VHfN2 (space group P4/mmm), uniaxially strained by -3.6% along [100], zero transverse strain / LDA (remark: not the ground state) / density of states N(E) averaged over approximately EF ± 0.2 eV 0.743 states/eV per atom / Fermi velocity averaged over the Fermi surface 4.322 10⁵ m/s / largest local magnetic moment (spin contribution) 0.000 μB
Ni / r2SCAN / density of states N(E) averaged over approximately EF ± 0.2 eV 1.221 states/eV per atom / Fermi velocity averaged over the Fermi surface 3.579 10⁵ m/s / degree of spin polarisation around EF -77.27 % / largest local magnetic moment (spin contribution) 0.732 μB [lab value: ordered moment 0.62 μB (for Ni, neutron scattering)]
Au3Co2Fe2 (space group I4mm), at the lattice parameters of Fe2Co2Ni3 / LDA / density of states N(E) averaged over approximately EF ± 0.2 eV 1.051 states/eV per atom / degree of spin polarisation around EF -14.59 % / largest local magnetic moment (spin contribution) 2.193 μB
Sn2Co3Ag3 (space group P4mm) / PBEsol / density of states N(E) averaged over approximately EF ± 0.2 eV 1.157 states/eV per atom / degree of spin polarisation around EF -63.33 % / largest local magnetic moment (spin contribution) 1.599 μB
A15 V3Si (space group Pm-3n) / LDA / density of states N(E) averaged over approximately EF ± 0.2 eV 1.522 states/eV per atom
Pb2CaLi (space group F-43m) / PBEsol / density of states N(E) averaged over approximately EF ± 0.2 eV 0.438 states/eV per atom / Fermi velocity averaged over the Fermi surface 6.155 10⁵ m/s
Al2CuNi (space group P4/mmm), -1.5% biaxial strain parallel to (110) / r2SCAN / density of states N(E) averaged over approximately EF ± 0.2 eV 0.217 states/eV per atom / Fermi velocity averaged over the Fermi surface 9.564 10⁵ m/s
MnFeCo3Pd3 (space group P4mm), +1.6% biaxial strain in the (001) plane / RPBE / density of states N(E) averaged over approximately EF ± 0.2 eV 0.935 states/eV per atom / degree of spin polarisation around EF -66.04 % / largest local magnetic moment (spin contribution) 3.760 μB